Simulation summary

alpha-FeBiO3; r2SCAN+U; atomic volume: 12.5 Å3/atom; vs lab value: volume 12.36 Å³/atom (296 K, diffraction)
rhombohedral B6O in R-3m, #166; HSEsol; G (polycrystalline average): 223 GPa; isotropic modulus of elasticity E: 513 GPa; effective isotropic Poisson ratio: 0.151; elastic tensor component C11: 633 GPa; elastic tensor component C12: 137 GPa; elastic tensor component C13: 52.3 GPa; vs lab value: shear modulus 207 GPa (polycrystal, 99% dense, pulse-echo ultrasound), Young's modulus 484 GPa (polycrystal, 99% dense, pulse-echo ultrasound)
tetragonal Fe2As in P4/nmm, #129; r2SCANh; E_form: -0.04 eV atom⁻¹
AlAs, at the r2SCAN geometry; GLLB-SC; calculated smallest direct band-gap energy E_g,dir: 3.31 eV; vs lab value: smallest direct gap 3.03 eV (zinc blende, 300 K)
rock-salt TmAs; LAK; atomic volume: 24.2 Å3/atom; vs lab value: volume 23.28 Å³/atom (diffraction)
CdIn2S4 in Fd-3m; GGA-PBE; optical permittivity ε_opt: 7.30; vs lab value: electronic permittivity 6.5
NdAlGe in I41md; PBE+D3; longitudinal sound velocity: 5.10 km s⁻¹; transverse speed of sound: 3.07 km s⁻¹; Debye temp.: 361 K
gamma-Sn3N4; AM05; compression modulus: 176 GPa; vs lab value: bulk modulus 149 GPa (γ, spinel, equation of state)
wulfenite (MoPbO4) in I41/a, #88; RPBE; atomic volume: 16.4 Å3/atom; vs lab value: volume 14.90 Å³/atom (diffraction)
chalcopyrite SnCdAs2 in I-42d, #122; LDA; longitudinal sound velocity: 4.01 km s⁻¹; transverse speed of sound: 2.11 km s⁻¹; Debye temp.: 231 K; vs lab value: transverse speed of sound 2.06 km/s, Debye temperature 234 K (chalcopyrite, calorimetric, 0 K value, low-temperature specific heat)
triclinic AgPdI3O9 in P-1, #2, at the r2SCAN geometry; DD-RSH-CAM with spin-orbit coupling; calculated smallest direct band-gap energy E_g,dir: 4.97 eV
2H-MoSe2; optB88-vdW; elastic tensor component C33: 46.0 GPa; elastic tensor component C44: 13.2 GPa; elastic tensor component C66: 62.6 GPa; vs lab value: C33 54.9 GPa (femtosecond pump-probe), C44 17.75 GPa (Raman spectroscopy), C66 71 GPa (single crystal, micro-Brillouin light scattering)
AlNb4C3 MAX phase; vdW-DF3-opt2; compression modulus: 223 GPa
BaTm2ZnO5 in Pnma, on the r2SCAN+D4 structure; r²SCAN; optical permittivity ε_opt: 4.18
orthorhombic V4KO10 in Cmcm, #63; GGA-PBE (remark: the same as without the splitting, since it is a metal in PBE); maximum Gamma-point phonon wavenumber with the LO-TO correction: 1043 1/cm
tetragonal PdS; HSEsol; E_form: -0.58 eV atom⁻¹; vs lab value: formation enthalpy -75 kJ/mol, or -0.389 eV/atom